First-principles data

formula & symmetry & system & functional & volume [Å³ per atom] & expt. \\
\hline
LiMgPdSn & #129 & - & PBEsol & 17 & LiMgPdSn (F-43m): volume 16.54 Å³/atom (diffraction) \\
Na$_2$LaSbSe$_4$ & #10 & - & r2SCAN-L & 27 & - \\
Fe$_7$Pt & #123 & - & WC & 12 & - \\
ordered CsLaTe$_{0.5}$Se$_{1.5}$ & #156 & - & PBEsol+D3(BJ) & 35 & - \\
Sr$_4$PbSnS$_6$ & #12 & - & PET-MAD-S 1.6 (machine-learned potential) & 27 & - \\
TiSn$_3$S$_4$Te$_4$ & #5 & biaxially strained by -1.5% in the (100) plane & PET-MAD-S 1.6 (machine-learned potential) & 27 & - \\
Pd$_2$Ag & #139 & - & rMS-RPBEl & 16 & - \\
MgScAlTe$_4$ & #82 & - & PBE0 & 35 & - \\
In2BiTe & P4/mmm & - & HSE06 & 30 & - \\
ordered Hf$_{0.5}$Zr$_{0.5}$NiSi$_2$ & #99 & - & PBEsol & 15 & - \\
Hf$_2$Te & #12 & - & PBEsol & 23 & - \\
Cd3Zn2STe4 & Cm & - & Stillinger-Weber (force field) & 30 & - \\